PBEsol gives rhombohedral CdS [No. 160] (remark: without LO-TO splitting) a highest phonon wavenumber at q = 0 (without LO–TO splitting) of 296 cm⁻¹. Measurements on CdS (F-43m) find a highest zone-centre phonon of 246 cm⁻¹ (film, 4.1 nm, 100 K, in situ resonant Raman).